Calculated properties

We ran TM on neutral V<sub>Ta</sub> (next to 5 Se and 1 Te) in Ta<sub>2</sub>Mo<sub>2</sub>Se<sub>5</sub>Te<sub>3</sub> in P1, no. 1 (24-atom cell, from the pure elements) (remark: doubtful: it includes the strain energy of another functional's geometry) and found that its defect formation energy is 3.44 eV.

We ran r2SCAN+D3(BJ) on NbSe2Cl2 in P-1 and found that its mean atomic volume is 23.6 Å³ per atom. In experiments on NbSe2Cl2 (P-1), the volume is 23.68 Å³/atom (diffraction).

We ran DFT-r2SCAN on the (110) surface of HfZr<sub>3</sub>NbN<sub>5</sub> in I4mm, no. 107 (6.8 Å film) and found that its work function φ is 2.20 eV.

We ran DFT-r2SCAN on Ru<sub>Ir</sub> (9-fold site) in Ir<sub>5</sub>Sn<sub>7</sub> in I4mm, no. 107 (1 in 15) and found that its length of lattice vector a is 8.579 angstrom, its lattice parameter c is 6.489 angstrom, its avg. dopant–NN distance (9 neighbors) is 2.742 angstrom and its lattice volume change on a per-atom basis is -0.177 %.

When neutral V<sub>Au</sub> (site 3 of 4) in Au<sub>9</sub>AgIn<sub>2</sub> in P4/mmm, no. 123 (24-atom cell, from the pure elements) is calculated with DFT-r2SCAN, the defect formation energy is 0.23 eV.

We ran Stillinger-Weber (force field) on Zn<sub>2</sub>CdHgTe<sub>3</sub>Se in Cm, no. 8 and found that its Voigt–Reuss–Hill shear modulus is 20.90 GPa, its Young's modulus (Voigt–Reuss–Hill average) is 55.38 GPa, its highest Γ-point phonon frequency of the simulation cell is 292.3 cm⁻¹, its excess enthalpy over a mechanical mixture of I-42m Zn<sub>2</sub>CdHgSe<sub>4</sub> and I-42m Zn<sub>2</sub>CdHgTe<sub>4</sub> is 5.929 meV per atom, its Hill-averaged Poisson ratio is 0.325 and its longitudinal wave speed c<sub>L</sub> in a polycrystal is 3.551 km/s.

When ordered Mg<sub>0.5</sub>Zn<sub>0.5</sub>Pd in Immm, no. 71 is calculated with DFT-r2SCAN, the theoretical band gap E<sub>g</sub> is 0.00 eV.

When the (100) surface of Zr2VSi2 in P4/mbm (6.6 Å film) is calculated with DFT-r2SCAN, the theoretical band gap E<sub>g</sub> is 0.00 eV.

We ran DFT-HSE06 on the (110) surface of Pt5Pd in P4/mmm (3.9 Å film) and found that its theoretical band gap E<sub>g</sub> is 0.00 eV.

When La2YO3 in P-3m1 is calculated with BEEF-vdW, the electronic density of states near the Fermi level (within about 0.2 eV) is 0.497 states/eV per atom.

We ran DFT-r2SCAN on Si<sub>As</sub> in Li<sub>4</sub>BaAs<sub>2</sub> in R-3m, no. 166 (1 in 14) and found that its length of lattice vector a is 4.476 angstrom, its lattice parameter c is 25.13 angstrom, its avg. dopant–NN distance (7 neighbors) is 2.730 angstrom and its lattice volume change on a per-atom basis is 0.411 %.

We ran DFT-r2SCAN on Sn<sub>As</sub> (site 4 of 4) in InGa<sub>6</sub>As<sub>7</sub> in Imm2, no. 44 (1 in 14) and found that its length of lattice vector a is 4.022 angstrom, its unit-cell edge length b is 28.60 angstrom, its lattice parameter c is 5.825 angstrom, its avg. dopant–NN distance (4 neighbors) is 2.602 angstrom and its lattice volume change on a per-atom basis is 1.834 %.

When neutral V<sub>Bi</sub> in Sr<sub>3</sub>Bi<sub>2</sub> (tristrontium dibismuthide) in R-3c, no. 167 (30-atom cell, Bi-rich) is calculated with DFT-HSE06 (remark: doubtful: it includes the strain energy of another functional's geometry), the defect formation energy is 3.36 eV.

When Re<sub>Fe</sub> (next to 8 Fe) in D03-ordered triiron aluminide (1 in 24) is calculated with DFT-r2SCAN (remark: doubtful), the total spin moment m<sub>s</sub> of the cell is 56.81 μB.

We ran DFT-PBEsol on the (101) surface of Ti<sub>3</sub>Mo<sub>2</sub>Co in P4/mmm, no. 123 (11.6 Å film) and found that its work function φ is 3.71 eV.

When the (110) surface of LaYAg<sub>2</sub> in Fm-3m, no. 225 (5.2 Å film) is calculated with DFT-PBEsol, the surface energy per unit area is 0.95 J/m².

When As<sub>Te</sub> (site 5 of 5) in Cd<sub>4</sub>Hg<sub>2</sub>SeTe<sub>5</sub> in P3m1, no. 156 (1 in 15) is calculated with r2SCAN+D4, the substitutional energy is 1.10 eV.

When the (10-10) surface of Y<sub>3</sub>NiZn<sub>2</sub>Al<sub>3</sub> in P-62m, no. 189 (6.0 Å film) is calculated with DFT-r2SCAN, the work function φ is 2.93 eV.

When the (110) surface of Ta<sub>5</sub>W<sub>4</sub>Pt in P4/mmm, no. 123 (6.9 Å film) is calculated with DFT-PBEsol, the work function φ is 4.83 eV.

When Se<sub>Ta</sub> (site 2 of 2) in 6R-tantalum(IV) sulfide (1 in 8) is calculated with vdW-DF-cx, the electronic density of states near the Fermi level (within about 0.4 eV) is 0.405 states/eV per atom.

We ran vdW-DF-cx on Rh<sub>Cu</sub> in Cu<sub>3</sub>N (copper(I) nitride) in Pm-3m, no. 221 (1 in 24) (remark: doubtful: it includes the strain energy of another functional's geometry) and found that its substitutional energy is 1.19 eV.

We ran rev-vdW-DF2 on NbCr2Se2S4 in Cm and found that its mean atomic volume is 18.7 Å³ per atom.

When Sb<sub>Se</sub> (site 3 of 7) in InGa<sub>7</sub>TeSe<sub>7</sub> in P3m1, no. 156 (1 in 21) is calculated with r2SCAN+D3(BJ) (remark: doubtful: the moment doesn't fit the electron count, so bands are partly filled on this k-mesh), the total spin moment m<sub>s</sub> of the cell is 0.613 μB and the largest local magnetic moment (spin contribution) is 0.113 μB.

When Fe substituting for Cu in Zr5CuSb3 in P63/mcm (1 in 4) is calculated with DFT-PBEsol, the substitutional energy is 0.61 eV.

We ran MVS on the (11-20) surface of Ru3RhPt2 in P3m1 (8.1 Å film) and found that its work function φ is 4.64 eV.

We ran DFT-HSE06 on the (0001) surface of IrZnIn<sub>2</sub> in P6<sub>3</sub>/mmc, no. 194 (8.6 Å film) and found that its electronic density of states near the Fermi level (within about 0.2 eV) is 0.384 states/eV per atom.

When the (001) surface of La3InSn3 in C2/m (14.7 Å film) is calculated with PET-OMat-S (machine-learned potential), the surface energy per unit area is 0.73 J/m².

We ran DFT-PBEsol on a slab model of the (100) surface of AuCu<sub>2</sub>In<sub>4</sub> (about 11 Å thick (on the ordered crystal's own axes), with Ag for the outermost In) (remark: doubtful) and found that its electronic density of states near the Fermi level (within about 0.2 eV) is 0.446 states/eV per atom.

When Fr<sub>3</sub>Cu<sub>3</sub>As<sub>2</sub> in R-3m, no. 166 is calculated with DFT-HSE06, the theoretical widest band gap in the vicinity of the Fermi level is 1.844 eV and the theoretical E<sub>gap</sub> (HOMO-LUMO) is 1.844 eV.

When K<sub>3</sub>OBr in P4/mbm, no. 127 is calculated with r2SCAN+D3(BJ)-ATM, the mean atomic volume is 27.4 Å³ per atom.

We ran DFT (LDA) on neutral V<sub>Pt</sub> (site 2 of 3) in TiPt<sub>3</sub>SSe<sub>7</sub> in Cm, no. 8 (24-atom cell, from the pure elements) (remark: doubtful: it includes the strain energy of another functional's geometry) and found that its defect formation energy is 2.71 eV.

We ran DFT-r2SCAN on P<sub>Se</sub> in Y<sub>8</sub>CuTe<sub>4</sub>Se<sub>3</sub> in R-3m, no. 166 (1 in 6) and found that its length of lattice vector a is 8.374 angstrom, its lattice parameter c is 21.06 angstrom, its avg. dopant–NN distance (6 neighbors) is 2.805 angstrom and its lattice volume change on a per-atom basis is -0.431 %.